1. Ca$_{2}$Pd$_{6}$Sb (C2/m, #12), lithium-for-palladium substitution (Li$_{Pd}$) (10-fold site), 1-in-24 replacement: HISS density of states within about 0.4 eV of the Fermi level 0.355 states/eV per atom
2. ScO$_{2}$ (C2/m, #12), (010) slab, t$_{film}$ = 5.0 Å: MACE-MPA-0 (machine-learned potential) surface energy 1.30 J/m²
3. Ti3Co2Ni (C2/c): r2SCAN density 6.696 g/cm³, mean distance to the nearest neighbour 2.446 Å, lattice constant a 4.942 Å, lattice constant b 13.56 Å, lattice constant c 4.949 Å, β of the conventional cell 106.7 °
4. Mg14AlSn (Amm2), neutral Ar interstitial, 32-atom cell, from the pure elements: r2SCAN formation energy 4.74 eV
5. Hf$_{3}$Mn$_{2}$Pd (P4/mmm, #123), (110) slab, t$_{film}$ = 4.5 Å: r2SCAN+rVV10 magnetic moment 0.74 μB per atom
6. CsBC$_{2}$F$_{8}$ (P2$_{1}$/m, #11): r2SCAN lattice constant a 5.922 Å, lattice constant b 7.475 Å, lattice constant c 8.125 Å, β of the conventional cell 101.1 °; vs lab value: a = 5.958, b = 7.628, c = 8.3 Å (X-ray diffraction, on the paper's own axes)
7. Ba$_{4}$Sr$_{3}$Ca$_{2}$ (C2/m, #12), (010) slab, t$_{film}$ = 13.3 Å: r2SCAN mean distance to the nearest neighbour 4.035 Å, distance between the film's outermost nuclei 10.37 Å, shortest distance between two atoms 3.907 Å
8. fcc Pt, (111) slab, t$_{film}$ = 9.0 Å: PBEsol density of states within about 0.2 eV of the Fermi level 1.873 states/eV per atom
9. Y$_{2}$Ni$_{3}$Cu (P6$_{3}$/mmc, #194), (10$\bar{1}$0) slab, t$_{film}$ = 8.8 Å: LDA density of states within about 0.2 eV of the Fermi level 0.723 states/eV per atom
10. BaPdS$_{2}$, (110)-oriented film, ≈11-Å-thick layer: r2SCAN ionization energy 3.34 eV
11. NbIn (I4/mmm), neutral Nb vacancy, 24-atom cell: PBEsol density of states within about 0.4 eV of the Fermi level 0.627 states/eV per atom
12. NiCu$_{3}$Al (R3m, #160): SevenNet-l3i5 (machine-learned potential) formation energy -0.04 eV per atom